Simulation summary

Task: estimate the PBE result for tetragonal Ta₃Ga₂ (space group P4/mbm, no. 127) ((110)-plane biaxial strain: -1%).
Answer: computed energy gap 0.00 eV

Q: What does PBEsol give for calcite-type titanium(III) borate?
A: The density of states within about 0.2 eV of the Fermi energy is 0.631 states/eV per atom, the spin polarisation near the Fermi level is 99.99 % and the largest on-site spin moment is 0.902 Bohr magnetons.

Q: What does PBE give for tetragonal Sr₂TiSnO₆ (space group P4/mmm, no. 123) (+1% axial strain in the [100] direction)?
A: The computed minimum direct band gap is 3.029 eV.

Task: estimate the SevenNet-l3i5 (machine-learned potential) result for trigonal CoRu₂Si₆ (space group P3̄m1, no. 164).
Answer: volume per atom 14.1 Å3/atom

Q: What does GFN1-xTB (tight binding) give for rhombohedral IrCo₃Si₄ (space group R3, no. 146)?
A: The elastic tensor component C44 is 67.54 GPa, the Poisson's ratio (Voigt–Reuss–Hill average) is 0.336, the longitudinal acoustic velocity (polycrystalline average) is 5.635 km s⁻¹, the S-wave velocity of the polycrystalline material is 2.802 km s⁻¹ and the Debye temperature from elastic constants is 404.9 K.

Task: estimate the PBEsol+D3 result for orthorhombic Na₂SiO₃ (disodium metasilicate) (space group Cmc2₁, no. 36) ((010)-plane biaxial strain: +1.2%).
Answer: m_e* 0.47 m₀

Task: estimate the PET-OMat-S (machine-learned potential) result for trigonal Mg₃SiGe₂N₆ (space group P31c, no. 159).
Answer: compression modulus 133 GPa

Task: estimate the PET-OMat-S (machine-learned potential) result for SC16 GaAs (space group Pa-3) (at 2 GPa).
Answer: lowest zone-center optical phonon frequency (negative if imaginary) 61.61 cm⁻¹

Q: What does PBEsol give for BaMgAgN (space group F-43m)?
A: The E_f is 0.40 eV atom⁻¹.

Task: estimate the PET-OMat-S (machine-learned potential) result for Lu2Si2O7 (space group C2/m) (+1.2% uniaxial strain along [100]).
Answer: volume per atom 12.7 Å3/atom
As measured, unstrained Lu2Si2O7 (C2/m) has a volume of 12.51 Å³/atom (293 K, diffraction).

Task: estimate the PBEsol result for Ruddlesden-Popper distrontium titanate (space group I4/mmm, no. 139) (at p = 15 GPa).
Answer: computed energy gap 2.10 eV
In the lab, Sr2TiO4 (I4/mmm) at ambient pressure shows a band gap of 3.52 eV (powder, 295 K, diffuse reflectance).

Task: estimate the PET-MAD-S 1.6 (machine-learned potential) result for rocksalt aluminium nitride.
Answer: G_VRH 202.0 GPa, Hill Young's modulus E_H 468.8 GPa, elastic tensor component C11 388.4 GPa, elastic tensor component C12 150.7 GPa and elastic tensor component C44 288.3 GPa
In the lab, AlN (P63mc) shows a shear modulus of 128 GPa (isotropic average) and a Young's modulus of 340 GPa (ceramic, 98% AlN).